Computed values

- zinc iron chromium sulfide (ZnFeCr₄S₈) (F4̄3m): MACE-MPA-0 (machine-learned potential) (remark: not the ground state) Hill shear modulus 32.42 GPa, Hill Young's modulus EH 83.84 GPa, stiffness matrix element C11 99.62 GPa, stiffness matrix element C12 51.55 GPa, stiffness matrix element C44 39.61 GPa, VRH Poisson's ratio 0.293
- intermetallic TiWCo₆ (P6̄m2): PET-OMat-S (machine-learned potential) Hill shear modulus 114.8 GPa, Hill Young's modulus EH 293.2 GPa, stiffness matrix element C11 387.6 GPa, stiffness matrix element C12 151.8 GPa, stiffness matrix element C13 120.3 GPa, stiffness matrix element C33 408.5 GPa
- AuO₂ (gold dioxide) (Fd3̄m): MACE-MPA-0 (machine-learned potential) Hill shear modulus 31.13 GPa, Hill Young's modulus EH 84.51 GPa, stiffness matrix element C11 122.7 GPa, stiffness matrix element C12 86.93 GPa, stiffness matrix element C44 45.07 GPa
- magnesium zinc oxide (Mg₃ZnO₄) (P4/mmm): PBE+D3(BJ) Hill shear modulus 115.4 GPa, Hill Young's modulus EH 279.4 GPa, relative energy vs. the Pm3̄m polymorph 1.35 meV/atom
- yttrium scandium gallium nitride (YSc₂GaN₄) (I4/mmm), at the lattice parameters of YSc₂InN₄: SevenNet-l3i5 (machine-learned potential) Hill shear modulus 89.81 GPa, Hill Young's modulus EH 223.4 GPa, stiffness matrix element C11 241.8 GPa, stiffness matrix element C12 82.02 GPa, stiffness matrix element C13 107.8 GPa, stiffness matrix element C33 231.3 GPa
- cubic STO (Pm3̄m): PBE Hill shear modulus 108.7 GPa, Hill Young's modulus EH 268.6 GPa, stiffness matrix element C11 312.9 GPa, stiffness matrix element C12 97.95 GPa, stiffness matrix element C44 109.5 GPa; vs experimental value: shear modulus = 115 GPa, Young's modulus = 267 GPa, C11 = 315.6 GPa (cubic, single crystal, 298 K), C12 = 100.64 GPa (cubic, single crystal, 298 K), C44 = 124 GPa (cubic perovskite, 298 K)
- Li2ScTaRh4 (R-3m): PET-OMat-S (machine-learned potential) Hill shear modulus 52.02 GPa, Hill Young's modulus EH 139.0 GPa, stiffness matrix element C11 216.4 GPa, stiffness matrix element C12 108.7 GPa, stiffness matrix element C13 99.29 GPa, stiffness matrix element C33 220.8 GPa
- intermetallic ErSc (P6̄m2): PET-OMat-S (machine-learned potential) Hill shear modulus 27.25 GPa, Hill Young's modulus EH 67.44 GPa, stiffness matrix element C11 77.83 GPa, stiffness matrix element C12 28.07 GPa, stiffness matrix element C13 21.15 GPa, stiffness matrix element C33 89.14 GPa
- Sn5Si3 (P-43m): PBE (remark: doubtful) Hill shear modulus 26.65 GPa, Hill Young's modulus EH 67.65 GPa, stiffness matrix element C11 75.92 GPa, stiffness matrix element C12 35.39 GPa, stiffness matrix element C44 32.00 GPa, VRH Poisson's ratio 0.269
- In2AlP2Bi (P3m1): PET-OMAD-S (machine-learned potential) Hill shear modulus 15.26 GPa, Hill Young's modulus EH 41.90 GPa, stiffness matrix element C11 75.46 GPa, stiffness matrix element C12 44.91 GPa, stiffness matrix element C13 38.77 GPa, stiffness matrix element C33 100.3 GPa
- Al₆N₃AsP₂ (P31m): PET-OMat-S (machine-learned potential) Hill shear modulus 57.50 GPa, Hill Young's modulus EH 146.1 GPa, stiffness matrix element C11 173.2 GPa, stiffness matrix element C12 55.70 GPa, stiffness matrix element C13 67.01 GPa, stiffness matrix element C33 243.0 GPa
- In3P2As (P3m1): LDA Hill shear modulus 31.93 GPa, Hill Young's modulus EH 82.70 GPa, stiffness matrix element C11 116.9 GPa, stiffness matrix element C12 46.01 GPa, stiffness matrix element C13 38.72 GPa
- intermetallic Co₂FeMg (Fm3̄m): SevenNet-0 (machine-learned potential) Hill shear modulus 49.61 GPa, Hill Young's modulus EH 135.4 GPa, stiffness matrix element C11 206.8 GPa, stiffness matrix element C12 147.0 GPa, stiffness matrix element C44 69.60 GPa, VRH Poisson's ratio 0.365
- CoCu (R-3m): SevenNet-l3i5 (machine-learned potential) Hill shear modulus 69.98 GPa, Hill Young's modulus EH 188.1 GPa, relative energy vs. the Cm polymorph 46.79 meV/atom, VRH Poisson's ratio 0.344, isotropic aggregate VP 5.763 km s⁻¹, S-wave velocity of the polycrystalline material 2.809 km s⁻¹
- intermetallic Pt₃Zn₃Sn₂ (Pm): PET-OMat-S (machine-learned potential) Hill shear modulus 27.34 GPa, Hill Young's modulus EH 74.59 GPa, VRH Poisson's ratio 0.364, isotropic aggregate VP 3.275 km s⁻¹, S-wave velocity of the polycrystalline material 1.514 km s⁻¹, θD^el 194.7 K
- SnSiO4 (P-421m): PBE Hill shear modulus 121.7 GPa, Hill Young's modulus EH 304.7 GPa, stiffness matrix element C11 267.4 GPa, stiffness matrix element C12 136.7 GPa, stiffness matrix element C13 148.0 GPa
- yttrium indium nitride (Y₂InN₃) (P3̄m1), at 10 GPa: r2SCAN Hill shear modulus 118.8 GPa, Hill Young's modulus EH 300.9 GPa, stiffness matrix element C11 391.5 GPa, stiffness matrix element C12 135.2 GPa, stiffness matrix element C13 128.2 GPa
- Cs3CuF5 (P4/mbm): MACE-MPA-0 (machine-learned potential) Hill shear modulus 5.46 GPa, Hill Young's modulus EH 15.05 GPa, stiffness matrix element C11 33.78 GPa, stiffness matrix element C12 15.27 GPa, stiffness matrix element C13 13.69 GPa, stiffness matrix element C33 31.70 GPa
- zinc-blende mercury selenide: r²SCAN+rVV10 Hill shear modulus 12.54 GPa, Hill Young's modulus EH 34.89 GPa, stiffness matrix element C11 61.89 GPa, stiffness matrix element C12 49.24 GPa, stiffness matrix element C44 19.77 GPa, VRH Poisson's ratio 0.391; vs experimental value: shear modulus = 14.8 GPa (isotropic average of measured elastic constants), C11 = 69 GPa (0 K, 10 MHz ultrasonic pulse-echo), C12 = 46.4 GPa (ultrasonic), C44 = 23 GPa (single crystal), Poisson's ratio = 0.361 (isotropic average of measured elastic constants)
- vanadium cadmium germanide (VCd₂Ge) (P4/mmm): SevenNet-l3i5 (machine-learned potential) Hill shear modulus 10.01 GPa, Hill Young's modulus EH 28.59 GPa, stiffness matrix element C11 87.92 GPa, stiffness matrix element C12 65.25 GPa, stiffness matrix element C13 54.66 GPa, stiffness matrix element C33 80.82 GPa
- Cd₂AsCl (P3m1): PET-OMAD-S+D3(BJ) (machine-learned potential) Hill shear modulus 7.83 GPa, Hill Young's modulus EH 21.66 GPa, stiffness matrix element C11 67.38 GPa, stiffness matrix element C12 50.24 GPa, stiffness matrix element C13 19.97 GPa, stiffness matrix element C33 24.67 GPa
- LiHgAs₃O₆ (R3): MACE-MPA-0 (machine-learned potential) Hill shear modulus 8.36 GPa, Hill Young's modulus EH 22.41 GPa, stiffness matrix element C11 40.24 GPa, stiffness matrix element C12 24.98 GPa, stiffness matrix element C13 6.68 GPa, stiffness matrix element C33 52.22 GPa
- Co₄GePt (P6̄m2): MACE-MPA-0 (machine-learned potential) Hill shear modulus 50.04 GPa, Hill Young's modulus EH 139.0 GPa, stiffness matrix element C11 317.3 GPa, stiffness matrix element C12 210.6 GPa, stiffness matrix element C13 115.7 GPa, stiffness matrix element C33 367.4 GPa
- zinc-blende SnGe: PBEsol Hill shear modulus 31.32 GPa, Hill Young's modulus EH 78.56 GPa, stiffness matrix element C11 83.14 GPa, stiffness matrix element C12 38.29 GPa, stiffness matrix element C44 39.18 GPa